DFT results

Mo2AsP (Pmn2_1); DFT-HSE06; D(E) averaged from about 0.2 eV below to about 0.2 eV above EF 0.318 states/eV per atom
Cu5Mg (R32); DFT-PBEsol; D(E) averaged from about 0.2 eV below to about 0.2 eV above EF 0.301 states/eV per atom; direction-averaged Drude plasma frequency 7.347 eV; ħω_p,ab 7.160 eV; unscreened plasma frequency along c 7.707 eV; (ρλ)_avg over directions 8.683 10⁻¹⁶ Ω m²; product of resistivity and electron mean free path in the ab plane 9.054 10⁻¹⁶ Ω m²
L21 GaNi2Mn; N12; D(E) averaged from about 0.2 eV below to about 0.2 eV above EF 0.691 states/eV per atom; mean Fermi speed 3.966 10⁵ m/s; electron spin polarization in an energy window around EF -32.62 %; largest local spin magnetic moment μ_spin 3.184 μB [experiment: ordered moment 2.27 μB (for Mn, 230 K, Mn on Mn site)]
IrSb (iridium antimonide) (P6_3/mmc); vdW-DF3-opt2; D(E) averaged from about 0.2 eV below to about 0.2 eV above EF 0.508 states/eV per atom; mean Fermi speed 7.058 10⁵ m/s
MoW2GeC4 (P3m1), (11-20) plane strained biaxially by +0.5%; r2SCAN+rVV10; D(E) averaged from about 0.2 eV below to about 0.2 eV above EF 0.470 states/eV per atom; ΔE vs. the undeformed cell 0.652 meV/atom; average of the two in-plane principal stresses (tension taken as positive) 1.777 GPa
Fe2P (I4/mcm); DFT-HSE06; D(E) averaged from about 0.2 eV below to about 0.2 eV above EF 0.400 states/eV per atom; electron spin polarization in an energy window around EF -49.13 %; largest local spin magnetic moment μ_spin 3.090 μB [experiment: Fe2P (P-62m): ordered moment 1.7 μB (single crystal, for Fe, 77 K, polarized neutron diffraction at liquid-nitrogen temperature)]
1T-tantalum(IV) selenide; DFT (LDA); D(E) averaged from about 0.2 eV below to about 0.2 eV above EF 0.475 states/eV per atom; mean Fermi speed 5.923 10⁵ m/s
GaAl3As4 (gallium aluminum arsenide) (P-3m1); DFT-HSE06; D(E) averaged from about 0.2 eV below to about 0.2 eV above EF 0.209 states/eV per atom
HfNiCuIn intermetallic (F-43m), under biaxial strain of -3% in the (001) plane, other dimensions fixed; DFT-PBEsol; D(E) averaged from about 0.2 eV below to about 0.2 eV above EF 0.392 states/eV per atom; mean Fermi speed 4.391 10⁵ m/s; ΔE vs. the undeformed cell 29.77 meV/atom; average of the two in-plane principal stresses (tension taken as positive) -11.31 GPa
Fe2Mn4GeSi (P-4m2), pressurized to 4 GPa; DFT-HSE06 (remark: doubtful: it relaxed to a cell whose proportions differ from the given one's by over 8%); D(E) averaged from about 0.2 eV below to about 0.2 eV above EF 0.369 states/eV per atom; electron spin polarization in an energy window around EF -42.38 %; largest local spin magnetic moment μ_spin 4.093 μB
PtAg2 intermetallic (I4/mmm); SCAN; D(E) averaged from about 0.2 eV below to about 0.2 eV above EF 0.357 states/eV per atom; mean Fermi speed 9.324 10⁵ m/s
La4PAsSb2 (P2/m), under uniaxial strain of -0.5% in the [001] direction; DFT-r2SCAN; D(E) averaged from about 0.2 eV below to about 0.2 eV above EF 0.070 states/eV per atom; ΔE vs. the undeformed cell 0.206 meV/atom; uniaxial stress σ (positive in tension) -0.410 GPa
Y3TiN4 (yttrium titanium nitride) (Cmmm); DFT-HSE06; D(E) averaged from about 0.2 eV below to about 0.2 eV above EF 0.170 states/eV per atom
AuZn5 intermetallic (P-62m), (0001) plane strained biaxially by -1.5%; DFT-HSE06; D(E) averaged from about 0.2 eV below to about 0.2 eV above EF 0.166 states/eV per atom; ΔE vs. the undeformed cell 2.743 meV/atom; average of the two in-plane principal stresses (tension taken as positive) -2.267 GPa
Cu2Al intermetallic (Fm-3m); rSCAN; D(E) averaged from about 0.2 eV below to about 0.2 eV above EF 0.377 states/eV per atom; mean Fermi speed 11.41 10⁵ m/s
Mg2ScCu intermetallic (F-43m), at the lattice parameters of Mg2ScPd; rev-vdW-DF2; D(E) averaged from about 0.2 eV below to about 0.2 eV above EF 0.592 states/eV per atom; mean Fermi speed 4.260 10⁵ m/s
HgBaAsH (P4/nmm), under biaxial strain of -1.5% in the (001) plane, other dimensions fixed; HSE03 (remark: doubtful: it relaxed to a cell whose proportions differ from the given one's by over 8%); D(E) averaged from about 0.2 eV below to about 0.2 eV above EF 0.065 states/eV per atom; ΔE vs. the undeformed cell 3.668 meV/atom; average of the two in-plane principal stresses (tension taken as positive) -1.778 GPa
Sr3Ga4 intermetallic (Immm); DFT-r2SCAN; D(E) averaged from about 0.2 eV below to about 0.2 eV above EF 0.608 states/eV per atom
Al3In2P3Sb2 (R3m), at the lattice parameters of Ga2Al3P3Sb2; DFT-PBEsol; D(E) averaged from about 0.2 eV below to about 0.2 eV above EF 0.094 states/eV per atom
Al2Ga3N4Sb (Cm); DFT-PBEsol; D(E) averaged from about 0.2 eV below to about 0.2 eV above EF 0.170 states/eV per atom
Mg5Y intermetallic (P4/mmm); DFT (LDA); D(E) averaged from about 0.2 eV below to about 0.2 eV above EF 0.625 states/eV per atom
YCuP (P-62m); vdW-DF-cx; D(E) averaged from about 0.2 eV below to about 0.2 eV above EF 0.837 states/eV per atom
Ti5Ru3 (P4/mmm); vdW-DF-C09; D(E) averaged from about 0.2 eV below to about 0.2 eV above EF 0.696 states/eV per atom
MgPd5As (magnesium palladium arsenide) (P4/mmm); SCAN; D(E) averaged from about 0.2 eV below to about 0.2 eV above EF 0.352 states/eV per atom